Calculated properties

| Formula | Space group | System | Theory | Remark | Result | experiment |
|---|---|---|---|---|---|---|
| YTaO4 | Cmmm, #65 | - | r2SCAN meta-GGA | - | hole mass (harmonic mean over directions) 2.314 m_e | - |
| ordered W0.5Mo0.5Te2 | P-3m1, #164 | (0001) in-plane biaxial strain of +0.8% | HSE06@PBE | - | theoretical band gap 1.08 eV | - |
| ZnSiN2 | P-6m2, #187 | at p = 4 GPa | rev-vdW-DF2 | - | density of states within about 0.2 eV of the Fermi level 0.370 states/eV per atom; mean Fermi velocity 3.544 10⁵ m/s | - |
| Mo2GeC | P3m1, #156 | - | PBE+SOC | doubtful | density of states at the Fermi level 0.318 states/eV per atom | - |
| α-MgCl2 | - | - | LDA+SOC | - | theoretical band gap 5.19 eV | band gap = 9.2 eV |
| fcc Pt | - | - | optB88-vdW | - | Poisson's ratio (Hill average) 0.410; longitudinal speed of sound in a polycrystal 3.839 km/s; transverse speed of sound in a polycrystal 1.500 km/s; elastic Debye temperature 201.8 K | Poisson's ratio = 0.39 (298 K, annealed), longitudinal speed of sound = 3.96 km/s (298 K), transverse speed of sound = 1.73 km/s (293 K), Debye temperature = 229 K (calorimetric, low-temperature limit) |
| Sc3AlO6 | Cm, #8 | - | MACE-MPA-0+D3(BJ) (machine-learned potential) | - | volume 11.3 Å³ per atom | - |
| Cs2LiLuCl6 | R-3m | +1.2% uniaxial strain along [11-20] | DFT (PBE) | - | mean electron effective mass 1.22 electron masses | - |
| ordered Ge0.3Si0.7 | Imm2, #44 | (001) in-plane biaxial strain of +1.5% | HSE06@PBE | - | theoretical band gap 0.86 eV | Ge0.3Si0.7 (alloy, amorphous): optical gap = 1.5 eV (film, hydrogenated amorphous alloy) |
| Ba2Cd2BiAsF2 | P4mm, #99 | (001) in-plane biaxial strain of +1% | PBE+D3(BJ) | - | theoretical band gap 0.41 eV | - |
| FeCoAs2 | Pmn21 | -2.4% biaxial strain in the (001) plane | DFT (PBEsol) | - | mean in-plane stress, positive in tension -9.044 GPa | - |
| Ag2AuSn | Fm-3m, #225 | - | DFT (PBEsol) | - | density of states within about 0.2 eV of the Fermi level 0.279 states/eV per atom; mean Fermi velocity 10.99 10⁵ m/s | - |